With DFT-r2SCAN, we obtain for Rh7Ag (Fm-3m) a unit-cell parameter a of 7.670 Å, a mass density of 12.19 g/cm^3 and an average nearest-neighbor distance of 2.712 Å.

Calculations on BaMn2Ge2 (I4/mmm) (-1% (001) biaxial strain) with DFT-PBEsol yield a unit-cell parameter a of 3.988 Å, a c of 12.62 Å, a mass density of 6.494 g/cm^3, an average nearest-neighbor distance of 2.586 Å, a shortest Ge–neighbor distance in the first coordination shell of 2.391 Å and a distance from Ge to its farthest first-shell neighbor of 2.391 Å. Experiment gives unstrained BaMn2Ge2 (I4/mmm) a = 4.47, c = 10.99 Å.

With DFT-HSE06, we obtain for Cd5Se4Te (R3m) (-0.5% biaxial strain in the (11-20) plane) a unit-cell parameter a of 4.392 Å, a c of 53.71 Å, a mass density of 5.557 g/cm^3, an average nearest-neighbor distance of 2.669 Å, a shortest Se–neighbor distance in the first coordination shell of 2.647 Å and a distance from Se to its farthest first-shell neighbor of 2.678 Å.

With HSE06+D3, we obtain for dry ice (CO2) a unit-cell parameter a of 5.663 Å, a mass density of 1.609 g/cm^3, an average nearest-neighbor distance of 1.162 Å, a shortest O–neighbor distance in the first coordination shell of 1.162 Å and a distance from O to its farthest first-shell neighbor of 1.162 Å. As measured, it has a = 5.56 Å (cubic, molecular centres on fcc lattice) and a density of 1.627 g/cm³ (solid, 143 K).

With DFT-r2SCAN, we obtain for Ta3VCo2 (Fmm2) a unit-cell parameter a of 4.903 Å, a b-axis lattice constant of 8.468 Å, a c of 8.457 Å, a mass density of 13.46 g/cm^3, an average nearest-neighbor distance of 2.520 Å and a shortest Co–neighbor distance in the first coordination shell of 2.452 Å.

With HSE06+D3, we obtain for C6H2F4O2 (P21/c) a unit-cell parameter a of 6.670 Å, a b-axis lattice constant of 4.684 Å, a c of 10.27 Å, a mass density of 2.020 g/cm^3, an average nearest-neighbor distance of 1.240 Å and a ∠(a, c) of the conventional cell of 111.1 degrees.

Calculations on HgZn3S2Se2 (R3m) (+2% (0001) biaxial strain) with DFT-HSE06 yield a unit-cell parameter a of 4.076 Å, a c of 39.27 Å, a mass density of 5.456 g/cm^3, an average nearest-neighbor distance of 2.425 Å, a shortest S–neighbor distance in the first coordination shell of 2.345 Å and a distance from S to its farthest first-shell neighbor of 2.450 Å.

With DFT-HSE06, we obtain for SrCuSF (P4/nmm) ([001] axis strained uniaxially by -2.4%) a unit-cell parameter a of 3.989 Å, a c of 8.480 Å, a mass density of 4.978 g/cm^3, an average nearest-neighbor distance of 2.440 Å, a shortest Cu–neighbor distance in the first coordination shell of 2.422 Å and a distance from Cu to its farthest first-shell neighbor of 2.422 Å. When unstrained SrCuSF (P4/nmm) is measured, a = 3.957, c = 8.66 Å (diffraction).

Calculations on C3H5N3O8 (Cmc21) with r2SCAN+D3(BJ) yield a unit-cell parameter a of 13.97 Å, a b-axis lattice constant of 9.452 Å, a c of 5.729 Å, a mass density of 1.853 g/cm^3, an average nearest-neighbor distance of 1.179 Å and a shortest C–neighbor distance in the first coordination shell of 1.087 Å. Experimentally, it has a = 14.046, b = 9.607, c = 5.903 Å (293 K, diffraction, on the paper's own axes).

With DFT-r2SCAN, we obtain for Nb4V2Mo3 (P-3m1) (-1% biaxial strain in the (0001) plane) a unit-cell parameter a of 4.482 Å, a c of 8.290 Å, a mass density of 8.766 g/cm^3, an average nearest-neighbor distance of 2.706 Å, a shortest Nb–neighbor distance in the first coordination shell of 2.717 Å and a distance from Nb to its farthest first-shell neighbor of 2.829 Å.

Calculations on Rh8Ni (I4/mmm) with DFT-PBEsol yield a unit-cell parameter a of 7.960 Å, a c of 3.754 Å, a mass density of 12.31 g/cm^3 and an average nearest-neighbor distance of 2.645 Å.

With DFT-r2SCAN, we obtain for Zn2SSe (Cm) ([100] axis strained uniaxially by -0.5%) a unit-cell parameter a of 14.41 Å, a b-axis lattice constant of 3.908 Å, a c of 6.752 Å, a mass density of 4.763 g/cm^3, an average nearest-neighbor distance of 2.366 Å and a shortest S–neighbor distance in the first coordination shell of 2.331 Å.

Calculations on RbCoF3 (P4/mmm) with DFT-r2SCAN yield a unit-cell parameter a of 4.080 Å, a c of 4.124 Å, a mass density of 4.872 g/cm^3 and an average nearest-neighbor distance of 2.213 Å. Measurements on RbCoF3 (perovskite (cubic), Pm-3m) find a density of 4.757 g/cm³ (295 K, X-ray).

With DFT-r2SCAN, we obtain for HfVSb (I4/mmm) a unit-cell parameter a of 4.044 Å, a c of 14.07 Å, a mass density of 10.14 g/cm^3, an average nearest-neighbor distance of 2.802 Å, a shortest Sb–neighbor distance in the first coordination shell of 2.763 Å and a distance from Sb to its farthest first-shell neighbor of 2.924 Å.

With DFT-r2SCAN, we obtain for Hg3Zn2Se5 (Cm) ([100] axis strained uniaxially by +1%) a unit-cell parameter a of 14.16 Å, a b-axis lattice constant of 4.198 Å, a c of 10.36 Å, a mass density of 7.003 g/cm^3, an average nearest-neighbor distance of 2.524 Å and a shortest Hg–neighbor distance in the first coordination shell of 2.665 Å.

Calculations on BaScRhO6 (P-31c) with DFT-r2SCAN yield a unit-cell parameter a of 5.343 Å, a c of 11.29 Å, a mass density of 4.536 g/cm^3, an average nearest-neighbor distance of 2.010 Å, a shortest Rh–neighbor distance in the first coordination shell of 1.903 Å and a distance from Rh to its farthest first-shell neighbor of 1.903 Å.

Calculations on InGa2Al3As6 (P3m1) (+0.8% uniaxial strain along [11-20]) with DFT-HSE06 yield a unit-cell parameter a of 4.051 Å, a c of 20.01 Å, a mass density of 4.562 g/cm^3, an average nearest-neighbor distance of 2.474 Å, a shortest As–neighbor distance in the first coordination shell of 2.450 Å and a distance from As to its farthest first-shell neighbor of 2.635 Å.

With DFT-r2SCAN, we obtain for V6Cr2Mo3In (Immm) (at a pressure of 3 GPa) a unit-cell parameter a of 4.283 Å, a b-axis lattice constant of 6.082 Å, a c of 12.73 Å, a mass density of 8.134 g/cm^3, an average nearest-neighbor distance of 2.548 Å and a shortest Mo–neighbor distance in the first coordination shell of 2.528 Å.

With DFT-r2SCAN, we obtain for Ba2CuNi3P8 (P-4m2) (-2.4% uniaxial strain along [110]) a unit-cell parameter a of 6.492 Å, a c of 5.864 Å, a mass density of 5.123 g/cm^3, an average nearest-neighbor distance of 2.361 Å, a shortest Cu–neighbor distance in the first coordination shell of 2.285 Å and a distance from Cu to its farthest first-shell neighbor of 2.285 Å.

With r2SCAN+rVV10, we obtain for CdSnMg2O4 (Pmm2) a unit-cell parameter a of 5.587 Å, a b-axis lattice constant of 5.632 Å, a c of 4.038 Å, a mass density of 4.492 g/cm^3 and an average nearest-neighbor distance of 2.035 Å.

Calculations on PbB2ZrO6 (R-3) (at a pressure of 12 GPa) with DFT-HSE06 yield a unit-cell parameter a of 5.019 Å, a c of 15.57 Å, a mass density of 6.100 g/cm^3, an average nearest-neighbor distance of 1.544 Å, a shortest Pb–neighbor distance in the first coordination shell of 2.508 Å and a distance from Pb to its farthest first-shell neighbor of 2.508 Å.

Calculations on Ba2MgN6C6O6 (R-3) with DFT-HSE06 yield a unit-cell parameter a of 6.976 Å, a c of 17.22 Å, a mass density of 3.783 g/cm^3 and an average nearest-neighbor distance of 1.490 Å. Experiment gives it a = 6.979, c = 16.976 Å (153 K, diffraction).

Calculations on C10F8 (P21/c) (at 1.5 GPa) with r2SCAN+D3(BJ) yield a unit-cell parameter a of 8.503 Å, a b-axis lattice constant of 6.042 Å, a c of 8.312 Å, a mass density of 2.296 g/cm^3, an average nearest-neighbor distance of 1.338 Å and a shortest C–neighbor distance in the first coordination shell of 1.323 Å.

Calculations on WPO4F (C2/c) with DFT-r2SCAN yield a unit-cell parameter a of 7.046 Å, a b-axis lattice constant of 7.892 Å, a c of 7.452 Å, a mass density of 5.334 g/cm^3, an average nearest-neighbor distance of 1.665 Å and a ∠(a, c) of the conventional cell of 116.5 degrees.